{"formula": "scandium monosulphide", "sg": "P6₃/mmc", "case": "(11-20) facet, 7.2-Å-thick slab", "measured": "bulk ScS (Fm-3m): band gap 0 eV (metallic, no gap)", "xc": "BEEF-vdW", "theoretical band gap [eV]": 0.0}
{"formula": "Nb₂WSi₂", "sg": "P4/mbm", "case": "(1 0 1) facet, 9.3-Å-thick slab", "xc": "HSE", "theoretical band gap [eV]": 0.0}